Sr2Fe2OS2F2 (I4/mmm): calculated and measured properties

Lattice constant c: experiment: 17.991 Å (tetragonal layered oxychalcogenide, 300 K, neutron powder diffraction); 17.998 Å (293 K, X-ray diffraction) | calculated: PBEsol 17.85 Å; PBE 18.26 Å; r2SCAN 18.05 Å
Volume: experiment: 16.32 Å³/atom (293 K, diffraction) | calculated: r2SCAN 16.18 Å³/atom; MACE-MPA-0 (machine-learned potential) 17.62 Å³/atom; r2SCAN+rVV10 15.94 Å³/atom; PBEsol 15.28 Å³/atom; PET-OMat-S (machine-learned potential) 17.08 Å³/atom; HSE06 16.49 Å³/atom; vdW-DF-C09 15.52 Å³/atom; PBE 16.48 Å³/atom; HSE12 16.45 Å³/atom
Néel temperature: experiment: 106 K (by magnetisation measurement, on a polycrystal) | calculated: r2SCAN 123 K
Lattice constant a: experiment: 4.036 Å (tetragonal layered oxychalcogenide, 300 K, neutron powder diffraction); 4.04 Å (293 K, diffraction) | calculated: PBEsol 3.916 Å; PBE 4.031 Å; r2SCAN 4.018 Å